1. Zn5Ag7Ba (space group #8), silver-site lead (next to 6 Ag, 2 Ba and 4 Zn), substituted fraction x = 1/14: HSEsol N(E) within ~0.4 eV of E_F 0.292 states/eV per atom
2. Zn5HgS6 (space group #156), sulfur-site phosphorus (site 5 of 6), substituted fraction x = 1/24: DFT-PBEsol substitution energy E_sub 2.2 eV
3. Ir2Ba2S3O (space group #6): mBEEF (remark: doubtful: it includes the strain energy of another functional's geometry) alloy formation enthalpy from the Cmcm parent compounds BaIrO2 and BaIrS2 62.17 meV per atom
4. Rh3Ga (space group Pmmn), (100) surface, 4.4 Å film: DFT-HSE06 theoretical band gap E_g 0.0 eV
5. BeTe (space group F-43m), Co substituting for Be, 1 in 16: DFT-r2SCAN M_tot per cell 3 Bohr magnetons, largest atomic spin magnetic moment 2.332 Bohr magnetons
6. Cu3Co3Ni5 (space group #8): MACE-MPA-0 (machine-learned potential) S-wave velocity of the polycrystalline material 3.143 km/s, Debye temperature from elastic constants 466.4 K
7. pyrite-type CdSe2: DFT (LDA) heat of formation -0.3 eV per atom
8. InGa4Al2P7 (space group R3m), neutral P vacancy (site 1 of 7), 42-atom cell, from the pure elements: DFT-HSE06 (remark: doubtful: it includes the strain energy of another functional's geometry) defect formation enthalpy ΔH_f 3.7 eV
9. Ca2SnTe3 (space group P-3m1), (10-10) surface, 11.6 Å film: optB86b-vdW ionization energy 3.9 eV
10. AlGa4Rh (space group #140): optB88-vdW N(E) within ~0.4 eV of E_F 0.375 states/eV per atom
11. Ga2Pd2LaBa, thin (11-20)-oriented layer, ~9 Å thick: DFT-r2SCAN work function φ 2.9 eV
12. GaCoRhNb (space group #216): BEEF-vdW magnetic moment per atom 0.5 Bohr magnetons per atom
13. Al3Au2IrHf3 (space group #189): SG4 (remark: doubtful: it includes the strain energy of another functional's geometry) heat of formation -0.8 eV per atom
14. Mo6Nb(0001) surface (space group #166), 6.4 Å thick layer: DFT-r2SCAN work function φ 3.9 eV
15. CaMg2PBi (space group P3m1), neutral Mg-on-Ca antisite, 45-atom cell: DFT-r2SCAN average nearest-neighbor outward relaxation at the defect site -0.038 angstrom, maximum atomic displacement in the host lattice 0.080 angstrom
16. holmium sesquioxide (space group #164): DFT-PBEsol (remark: not the ground state) atomic volume 13 Å³/atom; vs experimental value: Ho2O3 (Ia-3): volume = 14.80 Å³/atom (diffraction)
17. Mo3ZrHf2N6(10-10) surface (space group #189), 8.8 Å thick layer: DFT-r2SCAN theoretical band gap E_g 0.0 eV
18. HfSi2C3 (space group #156), silicon-site tantalum (site 3 of 4), substituted fraction x = 1/16: DFT-PBEsol substitution energy E_sub 1.5 eV
19. SnMg3STeSe2 (space group #8): WC effective mass of electrons 0.31 m_e
20. Cu8ZrMg3 (space group #156), copper-site cobalt (site 1 of 4), substituted fraction x = 1/24: DFT-HSE06 N(E) within ~0.4 eV of E_F 0.361 states/eV per atom, degree of spin polarisation around E_F -0.63 %, M_tot per cell 1.862 Bohr magnetons, largest atomic spin magnetic moment 1.972 Bohr magnetons
21. AuYSrSe3, thin (010)-oriented layer, roughly 8 angstroms thick, using the ordered phase's crystallographic axes: DFT (LDA) ionization energy 5.8 eV
22. Mo4W3Nb2(11-20) surface (space group #164), 6.7 Å thick layer: HSEsol theoretical band gap E_g 0.0 eV
23. Pd4Te(001) surface (space group #114), 14.4 Å thick layer: DFT-r2SCAN N(E) within ~0.2 eV of E_F 0.592 states/eV per atom
24. dilanthanum triselenide(0001) surface (space group #167), 13.0 Å thick layer: DFT (LDA) ionization energy 6.8 eV